GaIr2Zn [Fm-3m, #225] / DFT (PBEsol) / volume: 13.5 Å³/atom
AgAlScZn [F-43m, #216] / rSCAN / volume: 16.9 Å³/atom
InGa2Al3As4Sb2 [Cm] / HSE06 hybrid DFT / volume: 25.8 Å³/atom
SrNiCuAl [R3m] / rVV10 / volume: 20.7 Å³/atom
Hf2S [P63/mmc, #194], -1.2% strain applied along the [11-20] axis / DFT (PBEsol) / volume: 18.8 Å³/atom
Be5MgS2Te4 [P3m1, #156], -1.5% strain applied along the [0001] axis / HSE06 hybrid DFT / volume: 21.0 Å³/atom
CuMoNi2 [P4/mmm, #123] / MS-B86bl / volume: 12.0 Å³/atom
InNY2 [C2/m, #12] / HSE06 hybrid DFT / volume: 21.1 Å³/atom
IrMoNbTi [F-43m, #216] / r2SCAN+SOC / volume: 15.7 Å³/atom
As2GeSb2SiZn2 [C2, #5] / MACE-MPA-0 (machine-learned potential) / volume: 25.8 Å³/atom
AlCu2GaO4 [Pnnm, #58] / PET-OMAD-S (machine-learned potential) / volume: 10.4 Å³/atom
Al2PtSiSr [I4mm, #107] / r2SCAN meta-GGA / volume: 19.6 Å³/atom
F6NO2Os [Cmmm, #65], 6 GPa / r2SCAN+D3(BJ) / volume: 11.1 Å³/atom
Pb2AlTaO6 [R-3] / HSE06 hybrid DFT / volume: 12.0 Å³/atom
Au2Pd3Sr [Cmmm, #65] / r2SCAN meta-GGA / volume: 19.7 Å³/atom
GaMg6NTl [F-43m, #216] / r2SCAN+D3(BJ) / volume: 17.9 Å³/atom
SSc2 [P63mc, #186] / DFT (PBEsol) / volume: 20.0 Å³/atom
AgGaSnO4 [I-4] / r2SCAN meta-GGA / volume: 16.3 Å³/atom
CdCu2S4Si [I-42m, #121] / DFT-LDA / volume: 18.1 Å³/atom; vs observed: CdCu2S4Si (Pmn21): volume = 19.24 Å³/atom (diffraction)
Mn2OsSi [Pmmm, #47], under biaxial strain of +1.2% in the (100) plane / r2SCAN meta-GGA (remark: doubtful) / volume: 12.5 Å³/atom
ZrAl2Si [I4/mmm] / HISS+SOC / volume: 16.5 Å³/atom
Pb2Se4SnZn [P2/m, #10] / DFT (PBEsol) / volume: 25.2 Å³/atom
TiNbRu3Al [Amm2] / r2SCAN meta-GGA / volume: 14.5 Å³/atom
LiPdTiTl [F-43m, #216] / DFT (PBEsol) / volume: 15.9 Å³/atom